Q: What does rVV10 give for rhombohedral hafnium titanium vanadium nitride HfTi<sub>4</sub>V<sub>2</sub>N<sub>7</sub> (R3m)?
A: The density of states within about 0.4 eV of the Fermi level is 0.544 states/eV per atom.

Task: estimate the DFT (PBEsol) result for tetragonal cobalt nickel silicide Co<sub>4</sub>NiSi<sub>10</sub> (I4/mmm) (biaxially strained by -3% in the (110) plane) (remark: doubtful: the differences between the cells may be largely numerical noise or rounding).
Answer: density of states within about 0.4 eV of the Fermi level 0.275 states/eV per atom

Task: estimate the r2SCAN meta-GGA result for orthorhombic strontium iron oxide Sr<sub>4</sub>Fe<sub>4</sub>O<sub>11</sub> (Cmmm) (under uniaxial strain of -3% in the [001] direction).
Answer: density of states within about 0.4 eV of the Fermi level 0.193 states/eV per atom, spin polarisation near the Fermi level -39.73 %, largest spin moment on one atom 3.821 μB, energy relative to the unstrained cell 9.492 meV/atom and uniaxial stress, positive in tension -8.285 GPa
In experiments on unstrained Sr4Fe4O11 (orthorhombic oxygen-vacancy-ordered perovskite, Cmmm), the ordered moment is 3.55 μB (powder, for Fe, neutron diffraction).

Task: estimate the rVV10 result for hexagonal manganese molybdenum nitride MnMoN<sub>2</sub> (P-6m2) (pressurized to 3 GPa).
Answer: density of states within about 0.4 eV of the Fermi level 0.490 states/eV per atom and largest spin moment on one atom 2.095 μB

Task: estimate the LAK result for pyrite-type PdS2 (Pa-3).
Answer: density of states within about 0.4 eV of the Fermi level 0.566 states/eV per atom

Task: estimate the r2SCAN meta-GGA result for monoclinic zirconium tantalum carbide Zr<sub>2</sub>Ta<sub>5</sub>C<sub>7</sub> (C2/m) (under uniaxial strain of +1.6% in the [001] direction).
Answer: density of states within about 0.4 eV of the Fermi level 0.285 states/eV per atom

Q: What does r2SCAN meta-GGA give for trigonal Ag-Cu-Sn compound Ag<sub>2</sub>CuSn (P3m1) (pressurized to 8 GPa)?
A: The density of states within about 0.4 eV of the Fermi level is 0.320 states/eV per atom.

Task: estimate the PBE+U result for monoclinic vanadium niobium tantalum oxide VNb<sub>2</sub>TaO<sub>8</sub> (P2/m).
Answer: density of states within about 0.4 eV of the Fermi level 0.354 states/eV per atom, spin polarisation near the Fermi level 15.14 % and largest spin moment on one atom 1.987 μB

Task: estimate the vdW-DF-cx result for tetragonal thorium indium hydride Th<sub>2</sub>InH<sub>4</sub> (I4/mcm).
Answer: density of states within about 0.4 eV of the Fermi level 0.289 states/eV per atom

Q: What does optB86b-vdW give for orthorhombic Mn-Pt-Pd compound Mn<sub>2</sub>PtPd (Pmmm)?
A: The density of states within about 0.4 eV of the Fermi level is 0.530 states/eV per atom and the largest spin moment on one atom is 3.662 μB.
In experiments on Mn2PtPd (alloy, P4/mmm), the ordered moment is 4.09 μB (for Mn, 296 K, neutron powder diffraction).

Q: What does DFT-LDA give for monoclinic ZrNbTi<sub>2</sub>Ge<sub>2</sub>Si<sub>6</sub> (C2)?
A: The density of states within about 0.4 eV of the Fermi level is 0.292 states/eV per atom.

Task: estimate the DFT (PBE) result for trigonal HfMo<sub>5</sub>CN<sub>5</sub> (P3m1) (biaxially strained by -3% in the (11-20) plane).
Answer: density of states within about 0.4 eV of the Fermi level 0.399 states/eV per atom

Q: What does RPBE give for C14 HfFe<sub>2</sub> (P6<sub>3</sub>/mmc) (pressurized to 15 GPa)?
A: The density of states within about 0.4 eV of the Fermi level is 0.843 states/eV per atom, the spin polarisation near the Fermi level is -6.51 % and the largest spin moment on one atom is 1.686 μB.

Task: estimate the optB88-vdW result for rhombohedral tantalum tungsten nitride TaW<sub>6</sub>N<sub>7</sub> (R-3) (remark: doubtful: the average over energy may be far from the value at the Fermi level itself, and can even change the other way).
Answer: density of states within about 0.4 eV of the Fermi level 0.399 states/eV per atom

Q: What does optB88-vdW give for trigonal W<sub>3</sub>TiS<sub>2</sub>Se<sub>6</sub> (P3m1)?
A: The density of states within about 0.4 eV of the Fermi level is 0.162 states/eV per atom.

Task: estimate the r2SCAN meta-GGA result for trigonal ordered Hf<sub>0.25</sub>Zr<sub>0.25</sub>Ti<sub>0.5</sub>W<sub>2</sub> (P3m1) (biaxially strained by -2.4% in the (0001) plane).
Answer: density of states within about 0.4 eV of the Fermi level 0.535 states/eV per atom, energy relative to the unstrained cell 26.01 meV/atom and mean in-plane stress, positive in tension -10.03 GPa

Q: What does PBE+D3(BJ) give for orthorhombic TiMo₂ReS₈ (Pmm2) (-1% biaxial strain in the (010) plane)?
A: The density of states within about 0.4 eV of the Fermi level is 0.446 states/eV per atom, the energy relative to the unstrained cell is 2.581 meV/atom and the mean in-plane stress, positive in tension is -2.265 GPa.

Task: estimate the r2SCAN meta-GGA result for monoclinic vanadium tantalum titanium carbide V<sub>2</sub>TaTiC<sub>4</sub> (P2/c) (biaxially strained by -0.75% in the (100) plane).
Answer: density of states within about 0.4 eV of the Fermi level 0.397 states/eV per atom, energy relative to the unstrained cell 2.273 meV/atom and mean in-plane stress, positive in tension -5.027 GPa

Task: estimate the AM05 result for Ta5NbC3N3 (Imm2).
Answer: density of states within about 0.4 eV of the Fermi level 0.323 states/eV per atom

Task: estimate the vdW-DF-cx result for rhombohedral ruthenium iridium nickel silicide Ru<sub>2</sub>IrNiSi<sub>8</sub> (R3m) (pressurized to 20 GPa).
Answer: density of states within about 0.4 eV of the Fermi level 0.327 states/eV per atom

Task: estimate the r2SCAN meta-GGA result for Nb3WO8 (P2/m) (+1% biaxial strain in the (001) plane).
Answer: density of states within about 0.4 eV of the Fermi level 0.428 states/eV per atom, energy relative to the unstrained cell 2.090 meV/atom and mean in-plane stress, positive in tension 2.894 GPa

Q: What does r2SCAN+D3(BJ) give for monoclinic NbW<sub>2</sub>MoS<sub>5</sub>Te<sub>3</sub> (Pm) (biaxially strained by -1% in the (001) plane)?
A: The density of states within about 0.4 eV of the Fermi level is 0.347 states/eV per atom, the energy relative to the unstrained cell is 2.877 meV/atom and the mean in-plane stress, positive in tension is -1.842 GPa.

Task: estimate the SCAN result for orthorhombic MoReS<sub>3</sub>Se (Pmm2) (biaxially strained by -2.4% in the (010) plane).
Answer: density of states within about 0.4 eV of the Fermi level 0.370 states/eV per atom

Task: estimate the DFT (PBE) result for orthorhombic titanium niobium germanide Ti<sub>5</sub>Nb<sub>5</sub>Ge<sub>6</sub> (Amm2) (under uniaxial strain of +2.4% in the [100] direction).
Answer: density of states within about 0.4 eV of the Fermi level 0.738 states/eV per atom

Task: estimate the RPBE result for Si8Ge7C (F-43m).
Answer: density of states within about 0.4 eV of the Fermi level 0.089 states/eV per atom

Task: estimate the DFT (PBEsol) result for Zr8C3N5 (Cm).
Answer: density of states within about 0.4 eV of the Fermi level 0.271 states/eV per atom

Task: estimate the DFT-LDA result for cubic nickel diselenide (NiSe<sub>2</sub>) (Pa-3).
Answer: density of states within about 0.4 eV of the Fermi level 0.570 states/eV per atom

Task: estimate the r2SCAN+D3(BJ) result for monoclinic ordered W<sub>0.75</sub>Mo<sub>0.25</sub>S<sub>0.5</sub>Te<sub>1.5</sub> (Pm) (under uniaxial strain of -2.4% in the [100] direction).
Answer: density of states within about 0.4 eV of the Fermi level 0.215 states/eV per atom, energy relative to the unstrained cell 6.897 meV/atom and uniaxial stress, positive in tension -3.779 GPa

Task: estimate the rev-vdW-DF2 result for CuSnZnO3 (P4mm) (remark: doubtful).
Answer: density of states within about 0.4 eV of the Fermi level 0.260 states/eV per atom

Q: What does DFT (PBE) give for orthorhombic niobium titanium oxide NbTi<sub>3</sub>O<sub>8</sub> (Pmm2) (biaxially strained by +1.2% in the (010) plane) (remark: doubtful)?
A: The density of states within about 0.4 eV of the Fermi level is 0.337 states/eV per atom.

Q: What does DFT (PBEsol) give for TaRuC2 (P-6)?
A: The density of states within about 0.4 eV of the Fermi level is 0.450 states/eV per atom.

Q: What does r2SCAN meta-GGA give for orthorhombic ordered Zr<sub>0.25</sub>Ti<sub>0.75</sub>Si<sub>2</sub> (Amm2) (under uniaxial strain of +1.5% in the [100] direction, other dimensions fixed) (remark: doubtful: the average over energy may be far from the value at the Fermi level itself, and can even change the other way)?
A: The density of states within about 0.4 eV of the Fermi level is 0.266 states/eV per atom.